We ran GAM on CuF3 (P6322) and found that its softest optical mode frequency at q = 0 (negative if unstable) is 149.6 1/cm.

When Sc₆CuAuIn₄ (I4/mmm, #139) (-1.5% biaxial strain in the (001) plane) is calculated with MACE-MPA-0 (machine-learned potential), the softest optical mode frequency at q = 0 (negative if unstable) is 27.70 1/cm.

When SrCaTe₂ (R3̄m, #166) is calculated with r²SCAN, the volumetric mass density is 4.524 g cm⁻³, the mean distance to the closest neighbouring atom is 3.249 Å, the cell parameter a is 4.631 Å, the c lattice constant is 22.70 Å and the average of the 6 shortest interatomic distances from the Te site is 3.276 Å.

We ran MACE-MPA-0 (machine-learned potential) on Hf2NbC3 (P-3m1) (+1.6% uniaxial strain along [0001]) and found that its softest optical mode frequency at q = 0 (negative if unstable) is 112.9 1/cm.

When Cs₃H₂F (Immm, #71) is calculated with DD-RSH-CAM+SOC, the calculated bandgap energy is 5.4 eV.

We ran r²SCAN on AcInSe₂ (P2₁/m, #11) and found that its softest optical mode frequency at q = 0 (negative if unstable) is 44.35 1/cm, its ε_∞ (isotropic average) is 9.568 and its long-wavelength index of refraction (isotropic average) is 3.093.

We ran r²SCAN on Ga4PNSb2 (Pmm2) and found that its softest optical mode frequency at q = 0 (negative if unstable) is 33.53 1/cm.

When 4H-elemental silver (+2% biaxial strain in the (0001) plane) is calculated with TPSS, the near-Fermi-level density of states (DOS, window half-width ≈ 0.2 eV) is 0.277 states/eV per atom and the mean Fermi velocity ⟨v_F⟩ is 13.52 10⁵ m/s.

When ScNi₅ (F4̄3m, #216) (+0.8% biaxial strain in the (111) plane) is calculated with LDA, the near-Fermi-level density of states (DOS, window half-width ≈ 0.2 eV) is 1.371 states/eV per atom, the total energy per atom referenced to zero strain is 1.620 meV per atom and the mean in-plane stress (negative in compression) is 2.766 GPa.

We ran GGA-PBEsol on CsK₂BiF₆ (R3, #146) and found that its low-frequency dielectric constant is 7.

When V3Al (P4/mmm) (-2.4% biaxial strain in the (100) plane) is calculated with r²SCAN, the near-Fermi-level density of states (DOS, window half-width ≈ 0.2 eV) is 0.765 states/eV per atom, the mean Fermi velocity ⟨v_F⟩ is 2.723 10⁵ m/s, the total energy per atom referenced to zero strain is 13.96 meV per atom and the mean in-plane stress (negative in compression) is -6.632 GPa.

When Y₂AlGaO₄S₂ (I4mm, #107) is calculated with HSE, the maximum zone-centre vibrational frequency of the computational cell is 691.1 1/cm and the ΔH_mix relative to YAlO₂S (P4mm) and YGaO₂S (P4mm) is 1.260 meV per atom.

When Ba₂LaNbO₆ (C2/m, #12) is calculated with r²SCAN, the low-frequency dielectric constant is 48. In the lab, Ba2LaNbO6 (C2/m) shows a static permittivity of 45 (Hakki-Coleman resonator).

When Sn2CSi (R3m) is calculated with r²SCAN (remark: doubtful), the near-Fermi-level density of states (DOS, window half-width ≈ 0.2 eV) is 0.345 states/eV per atom.

When NbPt₂ (I4/mmm, #139) is calculated with optB86b-vdW, the cell volume per atom is 16 Å³ per atom. Experimentally, NbPt2 (Immm) has a volume of 15.60 Å³/atom (diffraction).

We ran rev-vdW-DF2 on In2Al2SbAs3 (Cm) and found that its enthalpy of formation is -0.3 eV/atom.

When Mo₂S₃Se (Pm, #6) is calculated with r2SCAN+rVV10, the enthalpy of formation is -1.0 eV/atom.

When SrPd₂Al (Pmmn, #59) is calculated with GGA-PBEsol, the near-Fermi-level density of states (DOS, window half-width ≈ 0.2 eV) is 0.372 states/eV per atom, the VRH shear modulus G is 25.04 GPa, the VRH Young's modulus is 65.97 GPa, the ν_H is 0.317, the v_L (polycrystal) is 3.852 km/s and the aggregate shear-wave velocity V_S is 1.992 km/s.

When BaCaScTaO₆ (F4̄3m, #216) is calculated with LDA, the average electron effective mass is 0.53 m0.

We ran GGA-PBEsol on Mg₇HgO₈ (Pmmm, #47) and found that its average electron effective mass is 0.34 m0.

When Mo (Im-3m) (+3% uniaxial strain along [001]) is calculated with r²SCAN, the cell volume per atom is 16 Å³ per atom. As measured, unstrained Mo (Im-3m) has a volume of 15.59 Å³/atom (diffraction).

We ran GW (G0W0 from HSE06) on NBrCl (P1̄, #2) (+2.4% biaxial strain in the (100) plane, other dimensions held) and found that its calculated minimum direct energy gap is 5.049 eV.

We ran OFR2 on Y₂RuAl (P4/mmm, #123) and found that its near-Fermi-level density of states (DOS, window half-width ≈ 0.2 eV) is 0.513 states/eV per atom and its mean Fermi velocity ⟨v_F⟩ is 4.918 10⁵ m/s.

We ran r²SCAN on Ag₂ScF₅ (Immm, #71) and found that its calculated minimum direct energy gap is 2.123 eV.